Benchmark for Ni2NbBO6 (Pnma)

Volume: measured: 9.73 Å³/atom (diffraction) | calculated: r²SCAN 9.71 Å³/atom; HSE06 9.74 Å³/atom; r2SCAN+U 9.79 Å³/atom